First-principles data

Formula; Symmetry; Case; Functional; Remark; Result; experiment
Zn5S4Te; I-4m2; -; r2SCAN; -; hole conductivity effective mass (directional harmonic mean) 0.468 m0; -
TiCo; Pm-3m; -; TPSS; not the ground state; cell volume per atom 13.0 Å3/atom; -
B4N3P; Amm2; -; LDA+SOC; doubtful; hole conductivity effective mass (directional harmonic mean) 0.478 m0; -
WSe3; Imma; -; PBEsol; -; density of electronic states g(E) within roughly 0.2 eV on either side of the Fermi level 0.539 states/eV per atom; -
Sn2GeSi; Pmm2; biaxially strained by +0.75% in the (100) plane; PBE; -; theoretical E_g 0.00 eV; -
GaB4P5; Cm; biaxially strained by -1.2% in the (001) plane; GFN1-xTB (tight binding); -; "hole conductivity effective mass (directional harmonic mean) 0.264 m0; energy relative to the unstrained structure 3.396 meV per atom; mean in-plane stress (negative in compression) -3.344 GPa"; -
NaMgBO3; C2/c; -; MACE-MPA-0 (machine-learned potential); -; cell volume per atom 10.4 Å3/atom; volume 10.02 Å³/atom (295 K, diffraction)
BaPbZr2O6; Cm; -; PBEsol; -; theoretical direct gap E_g,dir 3.751 eV; -
Cu4CdZnSn2S8; P-42m; -; PBEsol; -; "a-axis length 5.448 Å; unit-cell parameter c 10.82 Å; density 4.785 g/cc; average nearest-neighbour interatomic distance 2.316 Å"; -
HgZnSeTe; R3m; -; PBE; -; wavenumber of the lowest-lying optical phonon at the Brillouin zone centre (negative if imaginary) 22.79 1/cm; -
Sc2O3; R-3; -; PBEsol; -; formation energy -3.55 eV/atom; Sc2O3 (Ia-3): formation enthalpy -1908 kJ/mol (298 K, Kubaschewski thermochemical tables)
Cs2AgSbI6; P4/mmm; biaxially strained by +2.4% in the (100) plane; SevenNet-l3i5 (machine-learned potential); -; "energy relative to the unstrained structure 5.171 meV per atom; mean in-plane stress (negative in compression) 0.714 GPa"; -
zircon-type HfSiO4; -; +3.38% shear deformation between [100] and [001]; optB88-vdW; -; "energy relative to the unstrained structure 4.412 meV per atom; τ 3.879 GPa"; -
WMoS4; Pmma; at 2 GPa; HSE06; -; theoretical direct gap E_g,dir 1.965 eV; WMoS4 (alloy, P63/mmc) at ambient pressure: smallest direct gap 1.85 eV (photoluminescence)
Ca2AgInO4; P4/mmm; -; PBE; -; formation energy -1.68 eV/atom; -
NbSSe; -; two-dimensional crystal; PBEsol; without LO-TO splitting; highest-frequency Γ mode without LO–TO splitting 372 1/cm; -